At the LDA level, hexagonal Hf4SbC2As (space group P-6m2, hexagonal) shows a N(E) within ~0.2 eV of EF of 0.441 states/eV per atom.
According to HSE06+D3(BJ), monoclinic Sb2OSTe (space group C2/m, monoclinic) has a me* of 0.27 m0.
According to RPA@r2SCAN, TaMo3Ni2 (space group Fmm2) has a formation energy from the elements of 0.01 eV/atom.
According to PBEsol, BaTe (space group P63/mmc) has an elastic stiffness coefficient c33 of 69.96 GPa, an elastic stiffness coefficient c44 of 20.95 GPa, a νH of 0.279, a longitudinal wave velocity of the polycrystalline aggregate of 3.143 km s⁻¹, a speed of sound (shear waves, polycrystal) of 1.741 km s⁻¹ and a Debye temperature from elastic wave velocities of 166.8 K.
At the r2SCAN level, La2AgAu (space group Amm2) shows a crystal density of 8.585 g/cc, an average distance from each atom to its closest neighbor of 3.146 Å, an a of 4.868 Å, a unit-cell parameter b of 3.995 Å, a c-axis lattice parameter of 11.59 Å and a mean Ag-site bond distance (CN = 9) of 3.191 Å.
At the HSE06 level, AlB4N5 (space group Imm2) (+2% biaxial strain in the (001) plane, other dimensions held) shows a calculated smallest valence-to-conduction band gap at the same k-point of 4.663 eV.
According to WC, tetragonal ordered FeSi0.5Ge0.5 (space group P4/mmm, tetragonal) has a N(E) within ~0.4 eV of EF of 0.577 states/eV per atom.
According to HSE12s, tetragonal BaLaN (space group P4/nmm, tetragonal) (remark: doubtful: differences from other cells or methods may come from unequal k-meshes, smearings or other settings) has a lowest zone-center optical phonon frequency (negative if imaginary) of 23.75 cm⁻¹.
At the r2SCAN+SOC level, monoclinic NbWMoC3 (space group Cm, monoclinic) shows a calculated bandgap of 0.00 eV.
At the HSE06 level, monoclinic CsBr2 (space group C2/m, monoclinic) shows a calculated smallest valence-to-conduction band gap at the same k-point of 2.772 eV.
According to r2SCAN-L, rhombohedral aluminium carbide (space group R-3m, rhombohedral) has an average volume per atom of 11.4 A^3/atom. Experiment gives it a volume of 11.42 Å³/atom (diffraction).
According to PBEsol, monoclinic Ga2Si2O7 (space group C2/m, monoclinic) (remark: without LO-TO splitting) has a maximum zone-center phonon frequency (no LO-TO splitting) of 1192 cm⁻¹.
According to r2SCAN+D3(BJ), monoclinic SiSSe (space group C2/m, monoclinic) (biaxial ε∥ = -1.5%, (001) plane) has a strain energy per atom of 2.781 meV/atom and an average in-plane stress (σxx + σyy)/2 (tensile > 0) of -1.159 GPa.
At the vdW-DF3-opt1 level, Mg2PdIn (space group P4/mmm) shows an average volume per atom of 18.3 A^3/atom.
According to MACE-MPA-0 (machine-learned potential), tetragonal V2SiO5 (space group I4_1/amd, tetragonal) (ε_[001] = -4.5%, uniaxial) has an average volume per atom of 11.4 A^3/atom.
At the rVV10 level, rhombohedral Y2VAu3 (space group R-3m, rhombohedral) shows a N(E) within ~0.2 eV of EF of 1.231 states/eV per atom, a spin polarisation in the vicinity of the Fermi level of 19.18 % and a largest on-site spin moment of 2.204 μB.